[DFT-LDA] CaOBr (C2/m) (remark: without LO-TO splitting): maximum zone-center phonon frequency (no LO-TO splitting) = 898 cm-1
[HSE06+BSE] HgGeF6 (R-3, #148): binding energy of the lowest Q = 0 exciton = 1.751 eV, refractive index n at 589 nm with electron-hole interaction = 1.619
[DFT-LDA] PbAt2 (P6_3mc, #186): directionally averaged hole effective mass (harmonic mean) = 0.356 m_0, VRH shear modulus G = 8.04 GPa, Hill Young's modulus EH = 20.89 GPa, elastic stiffness constant C11 = 30.15 GPa, elastic stiffness constant C12 = 12.83 GPa
[DFT (r2SCAN)] Si3Ge2Sn (I-4m2, #119), -1.2% strain applied along the [001] axis: E(ε) − E(0) = 1.119 meV per atom, uniaxial stress (tension positive) = -1.239 GPa
[hybrid DFT (HSE06)] vacancy-ordered double perovskite Cs2ZrBr6 (Fm-3m): computed Eg = 3.86 eV; vs observed: Cs2ZrBr6 (Fm-3m): optical gap = 3.76 eV (nanostructure, UV-visible absorption onset)
[DFT (r2SCAN)] AlBP2 (Pmn21): min. optical phonon freq. at Γ (imag. as negative) = 110.7 cm-1, κl,avg (300 K) = 68.73 W m-1 K-1, mean κ_lat of the monoisotopic crystal at T = 300 K = 69.65 W m-1 K-1
[DFT (PBEsol)] InGaS2 (C2/c): average electron effective mass = 0.30 m_0
[HSEsol] intermetallic MnNi2 (Fd-3m, #227) (remark: not the ground state): near-Fermi-level density of states (DOS, window half-width ≈ 0.2 eV) = 0.503 states/eV per atom, spin polarisation of the electronic states near the Fermi level = -55.81 %, largest single-site spin moment (m_max) = 4.282 μB
[M06-2X] LiBa4CuC2O10 (I-42m), -0.75% uniaxial strain along [100]: computed Eg = 6.18 eV
[DFT (PBEsol)] intermetallic VIrAl2 (P4/mmm, #123): mean atomic volume = 13.8 Å³/atom
[hybrid DFT (HSE06)] indium gallium aluminum arsenide In3GaAlAs5 (Cm, #8), at the lattice parameters of In3GaAlP5: computed minimum direct band gap = 1.582 eV
[PET-MAD-S 1.6 (machine-learned potential)] TaTiN (P-3m1): min. optical phonon freq. at Γ (imag. as negative) = 83.12 cm-1